Calculated properties

formula  symmetry  case  functional  remark  result  expt.
Nb1 Se3 Te1 W1  P3m1  substitutional phosphorus on the selenium site (site 3 of 3), 1-in-12 doping, with -1% equibiaxial strain parallel to (0001)  rev-vdW-DF2  -  lattice constant a 3.401 Å; lattice constant c 13.05 Å; mean distance from the doped site to its 3 nearest neighbours 2.399 Å; change in volume per atom -1.006 %  -
Pt1 S1 Te1  P3m1  -  PBEsol  -  lattice constant a 3.832 Å; lattice constant c 4.754 Å; density 9.744 g/cm³; mean distance to the nearest neighbour 2.536 Å; shortest distance between two atoms 2.484 Å  -
wurtzite ZnS  P63mc  -  PBEsol  -  lattice constant a 3.783 Å; lattice constant c 6.211 Å; density 4.203 g/cm³; mean distance to the nearest neighbour 2.320 Å; shortest distance between two atoms 2.320 Å  a = 3.82, c = 6.26 Å (wurtzite, 300 K), density 4.09 g/cm³ (wurtzite 2H, X-ray density)
Ge1 Ir4 Si3  Pmc21  -  PBEsol  doubtful  lattice constant a 3.321 Å  -
monoclinic ZrO2  P21/c  -  PBE  -  lattice constant a 5.192 Å; lattice constant b 5.245 Å; lattice constant c 5.380 Å  a = 5.148, b = 5.203, c = 5.316 Å (on the paper's own axes)
Hf1 S4 Ti1  P-3m1  substitutional antimony on the hafnium site, Sb doping level: 25%  PBE+D3(BJ)  -  lattice constant a 3.524 Å; lattice constant c 11.26 Å; mean distance from the doped site to its 6 nearest neighbours 2.570 Å; change in volume per atom 1.664 %  -
stishovite (SiO2)  P42/mnm  -  PBE  -  lattice constant a 4.233 Å; lattice constant c 2.694 Å  a = 4.18, c = 2.66 Å (stishovite, 298 K)
Fe1 Se1  P4/nmm  -  rev-vdW-DF2  doubtful  lattice constant a 3.644 Å; lattice constant c 5.461 Å; density 6.176 g/cm³; mean distance to the nearest neighbour 2.300 Å; mean spacing of the layers 5.461 Å  a = 3.773, c = 5.529 Å (alpha, PbO (B10) type, X-ray diffraction), density 6.7 g/cm³ (300 K)
Ga4AlP3As2  Imm2  Ge substituting for Ga (next to 1 As and 3 P), 12.5% Ge  PBE  -  lattice constant a 3.999 Å; lattice constant b 19.91 Å; lattice constant c 5.593 Å; mean distance from the doped site to its 4 nearest neighbours 2.469 Å; change in volume per atom 1.354 %  -
C2 Nb1 Zr1  R-3m  -  PBEsol  -  lattice constant a 3.214 Å; lattice constant c 15.82 Å; density 7.326 g/cm³; mean distance to the nearest neighbour 2.259 Å; shortest distance between two atoms 2.240 Å  -
Li5 P3 Ti1  P-1  -  PBEsol  -  lattice constant a 5.850 Å; lattice constant b 7.132 Å; lattice constant c 8.188 Å  -
Cs2 Te1  Pnma  -  PBEsol  -  lattice constant a 9.276 Å; lattice constant b 5.723 Å; lattice constant c 11.40 Å; density 4.318 g/cm³; mean distance to the nearest neighbour 3.740 Å; shortest distance between two atoms 3.679 Å  a = 9.512, b = 5.838, c = 11.748 Å (on the paper's own axes), density 4.3 g/cm³ (pycnometric)
D022 NbAl3  -  -  PBEsol  -  lattice constant a 3.826 Å; lattice constant c 8.572 Å; density 4.602 g/cm³; mean distance to the nearest neighbour 2.705 Å; shortest distance between two atoms 2.705 Å  a = 3.841, c = 8.641 Å; NbAl3 (DO22, I4/mmm): density 4.5 g/cm³ (approximate)
ZnSnO3  R3c  Sb substituting for Zn, 1 in 8  PBE  -  lattice constant a 5.429 Å; lattice constant c 14.31 Å; mean distance from the doped site to its 3 nearest neighbours 2.257 Å; change in volume per atom 3.606 %  -
rock-salt MgS  Fm-3m  As substituting for S, 3.7% As  r2SCAN  -  lattice constant a 5.217 Å; mean distance from the doped site to its 6 nearest neighbours 2.665 Å; change in volume per atom 0.812 %  -
WTi4C5  R-3m  S substituting for C (site 2 of 3), 20% S  PBEsol  -  lattice constant a 3.102 Å; lattice constant c 39.17 Å; mean distance from the doped site to its 6 nearest neighbours 2.507 Å; change in volume per atom 9.242 %  -